DFT results

| Formula | Space group | Case | Method | Volume per atom [A^3/atom] | measured |
|---|---|---|---|---|---|
| W4Sc3CoY4O24 | P1, #1 | - | r2SCAN+rVV10 | 11.7 | - |
| Al2AuCuTe4 | I-4, #82 | - | HSE06+D3 | 27.4 | - |
| Ti3ON | Imm2, #44 | spin polarisation off | DFT (r2SCAN) | 11.2 | - |
| Ti2CdCaO6 | Pm, #6 | - | r2SCANh | 11.0 | - |
| titanium monoxide | I4/mmm, #139 | - | r2SCAN+U | 10.6 | TiO (Fm-3m): volume = 9.89 Å³/atom (diffraction) |
| Cd7CaTe16 | R-3, #148 | - | r2SCAN+rVV10 | 31.4 | - |
| Be4Sb2SiTe3 | I-4m2, #119 | - | DFT (r2SCAN) | 23.4 | - |
| AlTa6Hf | Pm-3, #200 | - | DFT (PBEsol) | 17.8 | - |
| InSi2AsSe6 | P-31c | - | r2SCAN+rVV10 | 24.4 | - |
| MgZnS2 | P-4m2 | - | hybrid DFT (HSE06) | 21.4 | - |
| copper(II) chloride | Pbam, #55 | - | r2SCAN+rVV10 | 21.6 | CuCl2 (C2/m): volume = 21.92 Å³/atom (diffraction) |
| Hg2SiSe4 | I4_1/a, #88 | - | r2SCAN+rVV10 | 30.4 | - |